We ran PBEsol on AuMn (#12) ((100) biaxial strain, ε = -1.5%) and found that its volume is 15.3 Å³ per atom.

We ran rev-vdW-DF2 on InS (#194) and found that its volume is 26.8 Å³ per atom. As measured, InS (Pnnm) has a volume of 23.29 Å³/atom (diffraction).

We ran PET-OMat-S+D3(BJ) (machine-learned potential) on Sr3Hf2SnO9 (P4/mmm) and found that its volume is 13.9 Å³ per atom.

When NbHf3O8 (#115) ((001) biaxial strain, ε = -2%) is calculated with PET-OMat-S (machine-learned potential), the volume is 10.8 Å³ per atom.

We ran MACE-MPA-0+D3(BJ) (machine-learned potential) on Zn3CaO4 (#42) (ordered I-4 structure) and found that its volume is 13.3 Å³ per atom.

When HgCd2STe2 (#44) (-1.6% [001] uniaxial strain) is calculated with PBEsol, the volume is 30.9 Å³ per atom.

We ran optB88-vdW on ReNbS2Se2 (#187) ((0001) biaxial strain, ε = +1.5%) and found that its volume is 21.2 Å³ per atom.

When Al2In4P3Sb3 (#8) (+3.6% [100] uniaxial strain) is calculated with PET-OMat-S (machine-learned potential), the volume is 29.4 Å³ per atom.

We ran PBEsol on rock salt YSb and found that its volume is 28.6 Å³ per atom. In experiments on YSb (Fm-3m), the volume is 29.28 Å³/atom (diffraction).

We ran r2SCAN on AlGaNAs (#156) ((0001) biaxial strain, ε = +2%) and found that its volume is 17.0 Å³ per atom.

When ZnLa2TiO6 (R-3) is calculated with PBE, the volume is 12.6 Å³ per atom. In experiments on ZnLa2TiO6 (P21/c), the volume is 12.33 Å³/atom (diffraction).

We ran LDA on WMo (Cmmm) and found that its volume is 15.3 Å³ per atom.